We ran HSE on GaPTe2 (R-3m) and found that its theoretical band gap is 0.00 eV.
We ran r²SCAN on CaPbC4N4S4 (C2) (remark: without LO-TO splitting) and found that its top optical phonon is 2085 cm-1.
We ran LMBJ on Hg2MgS6Zn3 (P3m1) (under 0.5 GPa) and found that its theoretical band gap is 2.08 eV.
When AgAs3Au4Ba2 (P-4m2) (lattice fixed to that of Ba2AgAu4Sb3) is calculated with HSE, the density of states within about 0.2 eV of the Fermi level is 0.262 states/eV per atom.
When TiO (P-62m) (+3% biaxial strain in the (0001) plane) is calculated with r²SCAN, the lowest optical phonon at the zone centre (negative if imaginary) is 248.3 cm⁻¹.
Experimentally, unstrained OZn (P63mc) has a volume of 11.90 Å³/atom (298 K, diffraction). We ran GGA-PBEsol on body-centered tetragonal OZn (+1.6% strain applied along the [001] axis) and found that its volume is 12.3 Å³/atom.
We ran HSE06+BSE on ClH6IO2 (R3m) ((0001) in-plane biaxial strain of -2%) and found that its binding energy of the lowest direct exciton is 0.748 eV, its energy of the lowest bright exciton is 4.847 eV and its refractive index at 589 nm with excitons is 1.799.
We ran r²SCAN on SnCo3Ge2 (P6/mmm) and found that its energy of formation is -0.08 eV/atom.